Computed values

GGA-PBE predicts that the (1 1 0) face of Mg₂CdZnO₄ (P4mm, tetragonal) (6.6 Å thick film) has an EA of 3.24 eV.
r²SCAN gives the (110) surface of PdNiSi2 (Pmm2) (9.1 Å film) a vacuum work function of 4.78 eV.
PBE0@PBE gives a free-standing 2D crystal of WMoO₆ (Pm, monoclinic) (1L) (remark: doubtful) an EA of 6.27 eV.
r2SCAN+D3(BJ) gives 3R-MoS₂ (R3m, rhombohedral) a volume per atom of 17.8 Å^3/atom. Experimentally, it has a volume of 17.68 Å³/atom (diffraction).
LDA predicts that P on the Se site (site 4 of 7) in Sn₄SSe₇ (Pm, monoclinic) (sublattice concentration 1/14) has a calculated width of the largest electronic gap close to EF of 0.206 eV and a calculated occupied-unoccupied gap of 0.000 eV.
GGA-PBEsol gives the (1 0 0) face of alpha-ThSi2-type LaSi₂ (6.4 Å thick film) an average DOS within approximately ±0.2 eV of the Fermi level of 0.649 states/eV per atom.
PET-OMat-S (machine-learned potential) predicts that the (1 1 0) face of Pt₂CdZn (P4/mmm, tetragonal) (6.1 Å thick film) has a surface energy σ of 1.21 J/m².
GGA-PBEsol gives the (112̄0) face of HfSiC₂ (P3m1, trigonal) (6.7 Å thick film) an EA of 2.67 eV.
GGA-PBEsol predicts that a neutral O monovacancy (4-fold site) in orthorhombic perovskite BaPbO₃ (periodic cell with 30 atoms) has a calculated occupied-unoccupied gap of 0.000 eV.
PW91 gives the (1 1 0) face of galena (PbS) (Fm3̄m, cubic) (10.6 Å thick film) an ionisation energy of 4.38 eV. Experimentally, PbS (Fm-3m) has an ionisation energy of 5 eV (photoemission threshold).
PET-OMAD-S (machine-learned potential) predicts that the (1 0 0) face of MgCd₄SSe₄ (Imm2, orthorhombic) (8.5 Å thick film) has a surface energy σ of 0.38 J/m².
r2SCAN+D3(BJ)-ATM predicts that the (101̄0) face of Mg₂SnZn₃S₃Se₃ (P31m, trigonal) (12.1 Å thick film) has an ionisation energy of 5.18 eV.